1. VOCl, sheet: HSE06 net magnetization 0.67 Bohr magnetons per atom
2. CoSi (cobalt monosilicide) [P6_3/mmc, No. 194]: GFN1-xTB (tight binding) isotropic shear modulus μ (Hill approximation) 57.10 GPa, E_Hill 155.1 GPa, relative total energy (P213 phase taken as zero) -4.17 meV atom⁻¹
3. MoWSe2Te2, sheet: r2SCAN (remark: doubtful: it includes the strain energy of another functional's geometry) formation enthalpy -0.40 eV per atom
4. MoSTe, sheet: r2SCAN calculated energy band gap 1.25 eV
5. Pt2SrAs2 [P4/nmm, No. 129], -0.8% isotropic strain within the (100) plane: PBEsol calculated energy band gap 0.00 eV [lab value: unstrained Pt2SrAs2 (CaBe2Ge2 type, P4/nmm): band gap = 0 eV (a metal, no gap)]
6. Li2Cd2NP [R3m]: SCAN mean density of states in a window of roughly ±0.2 eV centred on E_F 0.038 states/eV per atom
7. CuCo2 [I4/mcm, No. 140]: PBE mean density of states in a window of roughly ±0.2 eV centred on E_F 1.145 states/eV per atom, spin polarization near the Fermi level -71.82 %, largest atomic spin magnetic moment 1.710 Bohr magnetons
8. cubic LAO: PET-OMAD-S (machine-learned potential) volume 10.9 Å3/atom [lab value: volume = 11.08 Å³/atom (diffraction)]